Computed values

OsHCl₆ (space group C2/m), point defect Mn(Os), 1 of 4 replaced by MACE-MPA-0 (machine-learned potential) (remark: doubtful: it includes the strain energy of another functional's geometry) => substitution energy -1.21 eV
GeSSe (space group P21/c), sheet, 1 layer by DFT-LDA => calculated smallest direct gap 2.152 eV
TaMoS₃Se (space group Cm), two-dimensional (2D) nanosheet, 3L by HSE06+D3(BJ) => density of states within about 0.2 eV of the Fermi level 0.329 states/eV per atom
ZrTiPd (space group P4/mmm), neutral Zr vacancy, 54-atom cell, from the pure elements by HSE06 hybrid DFT (remark: doubtful: it includes the strain energy of another functional's geometry) => defect formation energy 3.58 eV
CaVB₄ (calcium vanadium boride) (space group P6/mmm), neutral point defect v(B), 24-atom supercell by SOGGA => density of states within about 0.4 eV of the Fermi level 0.366 states/eV per atom
Sr-Mg-Pt-Sn compound SrMgPt₂Sn (space group I4̄m2) by PET-MAD-S 1.6 (machine-learned potential) => bulk modulus 83 GPa
SrGa2Te4 (space group Cccm), neutral Te vacancy (site 1 of 2), 28-atom cell by HSE06@PBE => calculated widest gap near the Fermi level 1.037 eV, calculated gap between filled and empty levels 1.037 eV; vs experiment: undoped SrGa2Te4 (I4/mcm): band gap = 0.93 eV (powder, 295 K, diffuse reflectance)
ordered In₀.₁₂₅Ga₀.₈₇₅P₀.₆₂₅As₀.₃₇₅ (space group Pm), point defect N(P) (site 1 of 5), 1 of 10 replaced by HSE06 hybrid DFT => substitution energy 1.88 eV